We ran HSE06 with spin-orbit coupling on Pb5Bi4 (space group P21/m) and found that its calculated energy band gap is 0.00 eV. When ZrGe2O6 (space group Pbcn) is calculated with DD-RSH-CAM with spin-orbit coupling, the calculated DD-RSH-CAM minimum direct gap minus fundamental gap is 0.00 eV. We ran G0W0@r²SCAN on Pb6SiO8 (space group F-43m) and found that its bandgap calculated with G0W0 is 3.61 eV. We ran band alignment in G0W0 (on r²SCAN's bands) on the (010) face of Cd3Te2Se (space group Cc) and found that its IP (G0W0) is 6.42 eV and its depth of the G0W0 conduction band minimum below the vacuum level at the most stable surface is 4.76 eV. When Cu3AsSe3S (space group Cm) is calculated with RPBE, the energy of oxygen adsorption with the revised Perdew–Burke–Ernzerhof (RPBE) functional is 1.731 eV, the energy of adsorption of OOH (GGA-RPBE) is 4.10 eV and the RPBE-calculated ΔE_ads(O) − ΔE_ads(OOH) is -2.37 eV. We ran r2SCAN meta-GGA on a neutral Si vacancy in CaMg3Si4O12 (space group C2) (Si-rich) and found that its E_form is 12.75 eV. When CsAu3Si2 (space group P6/mmm) is calculated with r2SCAN meta-GGA, the K_0 is 71 GPa. We ran the study of a defect (r²SCAN+rVV10, against HSE06's band edges) on Ge on S's site in MgHg2S3 (space group Imm2) and found that its defect formation energy at mid-gap under the most favorable growth conditions is 2.34 eV. We ran r²SCAN+rVV10 on Rb2GeTeO6 (space group R3) and found that its shear modulus G is 42 GPa and its E-modulus is 106 GPa. We ran r²SCAN+rVV10 on LaAg3Sn2 (space group C2/m) and found that its atomic volume is 22.7 Å^3/atom. When CrVO4-type vanadium(III) phosphate is calculated with HSE06 hybrid DFT, the net magnetic moment μ is 0.00 μB per atom. We ran r2SCAN meta-GGA on SrIn2Bi2 (space group P63/mmc) and found that its atomic volume is 36.2 Å^3/atom. We ran r2SCAN meta-GGA on Sc6Ir7Ga16 (space group Fm-3m) and found that its K_0 is 145 GPa. We ran band alignment in G0W0 (on r²SCAN's bands) on the (0001) surface of PbSb2O6-type SrSb2O6 (space group P-31m) (remark: about 2.6 eV more on a face of like energy) and found that its G₀W₀ ionization energy (IE) of the lowest-energy facet is 6.71 eV and its G0W0 electron affinity is 0.98 eV. When C40 CrSi2 (space group P6222) is calculated with r2SCAN meta-GGA, the shear modulus G is 176 GPa and the E-modulus is 416 GPa. Measurements on it find a shear modulus of 153.3 GPa (single crystal) and a Young's modulus of 354.6 GPa. When the neutral point defect V(O) in gamma-nickel orthosilicate (O-rich) is calculated with r2SCAN meta-GGA, the E_form is 5.40 eV.